Simulation summary

Crystal  Space group  System  lab value  Theory  Remark  Result
NiAs-type NiTe  P63/mmc  -  -  PW91  doubtful  density of states N(E) averaged over approximately EF ± 0.2 eV 0.533 states/eV per atom; mean Fermi speed 5.195 10⁵ m/s
B₄Tm₅V₂₁  #191  -  -  GGA-PBE  -  average volume per atom 15.2 Å³/atom
KLaO2  R-3m  +1.2% biaxial strain in the (10-10) plane  -  HSE06@PBE  -  calculated band gap 5.33 eV
ordered Ge₁.₅Si₁.₅N₄  #146  (10-10) in-plane biaxial strain of +2.4%, no out-of-plane cell relaxation  -  GGA-PBE  -  average in-plane stress (tensile positive) 11.69 GPa
MnPd₂Zn  #47  -  -  GGA-PBE  -  mass density 9.380 g/cm^3; mean nearest-neighbour (NN) spacing 2.686 angstrom; lattice parameter a 2.959 angstrom; b lattice parameter 3.420 angstrom; c lattice constant 5.827 angstrom; avg. NN distance at the Zn site (12 neighbors) 2.767 angstrom
Cl₆LuY  -  two-dimensional (2D) nanosheet  -  PET-OMat-S (machine-learned potential)  without LO-TO splitting  highest Γ-point phonon frequency 280 1/cm
SrSc2PbO6  P4/mmm  at 9 GPa  -  GGA-PBEsol  -  average volume per atom 12.9 Å³/atom
tetragonal As₂BaNi₂  #139  +0.75% biaxial strain parallel to (001)  -  GGA-PBEsol  -  average volume per atom 19.5 Å³/atom
CLaLuO  #160  under uniaxial strain of +3% in the [0001] direction  -  GGA-PBE  -  average volume per atom 17.0 Å³/atom
Nb3V2N5  R-3m  -  -  GGA-PBEsol  -  heat of formation -1.18 eV per atom
C₃SiTa₄  #194  -  -  PET-MAD-S 1.6 (machine-learned potential)  -  single-crystal elastic constant C44 175.3 GPa; νH 0.283; longitudinal sound velocity vl (polycrystalline) 5.242 km s⁻¹; transverse elastic wave velocity in the polycrystal 2.886 km s⁻¹; Debye temperature derived from elastic moduli 414.7 K
CdPbTe₂  #156  -  -  GGA-PBE  -  me* 0.18 m_e
Ge₅Si  #119  -  -  GFN1-xTB (tight binding)  -  average volume per atom 23.9 Å³/atom
CrNa₂O₄  #63  -  -  GGA-PBEsol  -  harmonic mean of the directional hole effective masses 3.371 m_e
ordered W₀.₂₅Mo₀.₇₅Se₂  #44  +0.8% biaxial strain parallel to (010)  -  PBE+D3(BJ)  -  lattice parameter a 3.305 angstrom; b lattice parameter 25.39 angstrom; c lattice constant 5.726 angstrom; mass density 7.625 g/cm^3; mean nearest-neighbour (NN) spacing 2.534 angstrom; shortest W–neighbor distance in the first coordination shell 2.534 angstrom
ordered LiCl₀.₈Br₀.₂  #139  -  -  GGA-PBEsol  -  average volume per atom 17.0 Å³/atom
Cd₂MgTe₃  #156  -  -  DFT-LDA  -  average volume per atom 33.4 Å³/atom
ordered In₀.₂Ga₀.₄Al₀.₄N  #8  under uniaxial strain of +0.8% in the [001] direction  -  PET-OMat-S (machine-learned potential)  -  average volume per atom 12.1 Å³/atom
Co₅Ir₅Ru₂  #156  +1% biaxial strain parallel to (10-10)  -  GGA-PBEsol  doubtful  magnetization M 0.62 μ_B/atom
NbSi₄Ti₂V  #47  external pressure of 2.5 GPa  -  vdW-DF-cx  -  density of states N(E) averaged over approximately EF ± 0.2 eV 0.613 states/eV per atom
Cs₂LiO₄V  #36  -  volume 19.02 Å³/atom (diffraction)  GGA-PBE  -  average volume per atom 19.9 Å³/atom
AlCTaTi  #187  -  -  LAK  -  density of states N(E) averaged over approximately EF ± 0.2 eV 0.321 states/eV per atom
Cu  -  -  volume 11.49 Å³/atom (180 K, diffraction)  MS2  -  average volume per atom 11.3 Å³/atom
Cl₅Re₂Se₄  #1  -  -  DFT-LDA  doubtful  harmonic mean of the directional hole effective masses 3.429 m_e